Crystal & Space group & Method & Remark & Result & experiment \\
\hline
AuBaLaS₃ & Pnma & r²SCAN+rVV10 & - & magnitude of e²qQ/h at the La site 31.0 MHz; highest pure quadrupole resonance frequency of lanthanum 6.49 MHz & - \\
rhombohedral potassium niobate & - & DFT-r2SCAN & - & EFG V_zz (K) 0.04 ×10²¹ V/m²; (V_xx − V_yy)/V_zz at the K site 0.00; magnitude of e²qQ/h at the K site 0.058 MHz; highest pure quadrupole resonance frequency of potassium 0.029 MHz; EFG V_zz (Nb) 2.08 ×10²¹ V/m²; (V_xx − V_yy)/V_zz at the Nb site 0.00 & KNbO3 (Amm2): field gradient asymmetry 0.8 (for Nb) \\
CuMo₂O₈Y & P1 & DFT-r2SCAN & - & computed bandgap 0.89 eV & - \\
CdCoF₆Tl₂ & P2/m & r²SCAN+U & - & Néel temperature 22 K; T_MFA 52 K; θ_CW -52 K; magnon bandwidth W 9.0 meV; maximum magnon velocity 5.5 km s⁻¹; lowest magnon propagation speed 2.0 km s⁻¹ & - \\
Bi2Pd(SeO3)4 & P21/c & r²SCAN shifted to the HSE06 gap & - & absorption threshold for vertical transitions at α = 1 μm⁻¹ 3.96 eV; computed absorption onset relative to the band gap 0.10 eV; absorption threshold for vertical transitions at α = 10 μm⁻¹ 4.91 eV; direct optical absorption coefficient α at λ = 589 nm 0.00 per μm; ideal solar cell efficiency for a 0.5 μm thick absorber with direct absorption only 0.1 % & - \\
SrZn2GaSi & I4mm & DFT-r2SCAN & - & ħω_p 4.88 eV; root-mean-square Fermi velocity 8.64 ×10⁵ m/s; ρ_0 × λ 19.0 ×10⁻¹⁶ Ω m²; lowest Drude plasma frequency 3.60 eV; ħω_p (max) 5.41 eV; ρ × λ (best axis) 16.0 ×10⁻¹⁶ Ω m² & - \\
Ag₃BaPd₂ & P6/mmm & DFT-r2SCAN & - & energy width ΔE of the hyperbolic window 0.00 eV; average interband contribution to Im(ε) in the 800–2500 nm range 21 & - \\
Cu₉Y₃Zn₂ & Immm & DFT-r2SCAN & - & L* (CIELAB colour) 83; CIELAB a* 2; CIELAB b* 5; CIE 1976 a,b chroma 5 & - \\
NaO₆VW & Cm & DFT-r2SCAN & - & density-of-states mass of conduction electrons 24 m0; effective density of states in the conduction band at 300 K 2.9e+21 per cm³; energy difference between the first and second conduction bands 0.60 eV; effective hole mass 6.1 m0; density of states effective mass of holes 13 m0; effective valence band density of states (300 K) 1.2e+21 per cm³ & - \\
C₁₂H₂₄Si₃ & Fdd2 & r²SCAN+rVV10 shifted to the HSE06 gap & - & a-axis refractive index at 589 nm 1.66; refractive index n_b at 589 nm 1.61; real part of the refractive index for E ∥ c at 589 nm 1.63 & - \\
C₉H₁₀Cl₂CuN₂ & P1̄ & r²SCAN+rVV10 shifted to the HSE06 gap & - & absorption threshold for vertical transitions at α = 1 μm⁻¹ 3.12 eV; computed absorption onset relative to the band gap 0.04 eV; absorption threshold for vertical transitions at α = 10 μm⁻¹ 3.64 eV; direct optical absorption coefficient α at λ = 589 nm 0.00 per μm; ideal solar cell efficiency for a 0.5 μm thick absorber with direct absorption only 3.0 % & - \\
Cr₄Mn₅ & I4/mmm & DFT-r2SCAN & - & ħω_p 3.97 eV; root-mean-square Fermi velocity 3.52 ×10⁵ m/s; ρ_0 × λ 11.6 ×10⁻¹⁶ Ω m²; lowest Drude plasma frequency 3.68 eV; ħω_p (max) 4.11 eV; ρ × λ (best axis) 10.4 ×10⁻¹⁶ Ω m² & - \\
AgCu₄Pd & F4̄3m & DFT-r2SCAN & - & enthalpy of formation 0.01 eV/atom & - \\
Pd₂Te₂Y₅ & Cmce & r²SCAN+rVV10 & - & enthalpy of formation -1.10 eV/atom & - \\
Al₉Y₃Zn₂ & Immm & DFT-r2SCAN & - & B_0 82 GPa & - \\
Br₂Ca₆HN₃ & P3̄m1 & DFT-r2SCAN & - & computed bandgap 2.67 eV & - \\
As₅Ca₄Cu₃Zn₂ & P6₃/mmc & DFT-r2SCAN & - & electronic band gap at the r2SCAN level without SOC 0.14 eV & - \\
Ga₁₂Ni₆Sr & R3̄m & DFT-r2SCAN & - & L* (CIELAB colour) 81; CIELAB a* 1; CIELAB b* 2; CIE 1976 a,b chroma 2 & - \\
Ge₄Li₉ & Cmcm & DFT-r2SCAN & - & mean atoms-in-molecules (AIM) basin volume for Li 3.8 Å3; mean atoms-in-molecules (AIM) basin volume for Ge 41.8 Å3 & - \\
Cs₂F₁₂Rh₃Tl & R3̄m & DFT-HSE06 & - & computed direct gap E_g^dir 2.87 eV; computed band gap in the presence of spin-orbit coupling 2.79 eV; computed direct gap E_g,dir with spin-orbit coupling included 2.79 eV & - \\
AgBr₄KNa₂ & Cmcm & r²SCAN+rVV10 & - & computed direct gap E_g^dir 3.39 eV & - \\
Er₂Se₆TbTl₃ & C2/m & r²SCAN+rVV10 shifted to the HSE06 gap & 4f levels left out & computed absorption onset relative to the band gap 1.24 eV; absorption threshold for vertical transitions at α = 10 μm⁻¹ 3.41 eV; direct optical absorption coefficient α at λ = 589 nm 0.00 per μm; ideal solar cell efficiency for a 0.5 μm thick absorber with direct absorption only 3.4 % & - \\
Ba2Pt3Si5 & Ibam & DFT-r2SCAN & - & 5p orbital population per Ba atom (occupied states) 6.0; mean energy of the filled barium 5p states measured from the Fermi level -12.93 eV; 5d orbital population per Pt atom (occupied states) 9.0; mean energy of the filled platinum 5d states measured from the Fermi level -3.93 eV; 3p orbital population per Si atom (occupied states) 3.0; mean energy of the filled silicon 3p states measured from the Fermi level -3.64 eV & - \\
Fe₆SnV & P4/mmm & DFT-r2SCAN & - & site-projected magnetic moment of V -1.70 μ_B; site-projected magnetic moment of Sn -0.07 μ_B & - \\